Calculations on PdAl2 (Fm-3m) with r2SCAN+D3(BJ)-ATM yield an average volume per atom of 17.0 A^3/atom.
When NiTi (P21/m) at ambient pressure is measured, the volume is 13.73 Å³/atom (diffraction). Calculations on B2 NiTi (Pm-3m, #221) (under an applied pressure of 4 GPa) with hybrid DFT (HSE06) yield an average volume per atom of 13.0 A^3/atom.
Calculations on Cs2RbLaF6 (Fm-3m, #225) with DFT-PBEsol yield an average volume per atom of 24.2 A^3/atom.
With r2SCAN+D3(BJ), we obtain for C2CdN2 (P42/mnm, #136) an average volume per atom of 18.8 A^3/atom.
With PET-MAD-S 1.6 (machine-learned potential), we obtain for Sr4ZnCdO6 (C2/m) (at 4 GPa) an average volume per atom of 14.9 A^3/atom.
With PET-OMat-S (machine-learned potential), we obtain for Nb4Sn3 (I4/mmm, #139) an average volume per atom of 19.9 A^3/atom.
Calculations on Pb2ZrSnO6 (P4/mmm, #123) with DFT (r2SCAN) yield an average volume per atom of 14.0 A^3/atom.
In experiments on NbTe2 (C2/m), the volume is 26.20 Å³/atom (diffraction). Calculations on niobium ditelluride (P63/mmc, #194) with rev-vdW-DF2 yield an average volume per atom of 26.4 A^3/atom.
With PET-OMAD-S (machine-learned potential), we obtain for Cd5Zn2S6Se (R3m, #160) (uniaxially strained by -1% along [0001]) an average volume per atom of 23.5 A^3/atom.
In the lab, SnSe (Fm-3m) at ambient pressure shows a volume of 27.27 Å³/atom (diffraction). Calculations on NaCl-type tin monoselenide (under an applied pressure of 2 GPa) with WC yield an average volume per atom of 25.5 A^3/atom.
With MACE-MPA-0 (machine-learned potential), we obtain for CuGaTi2O6 (R3, #146) an average volume per atom of 10.6 A^3/atom.
Calculations on V5CrRu4 (P4/mmm, #123) with DFT (r2SCAN) yield an average volume per atom of 13.1 A^3/atom.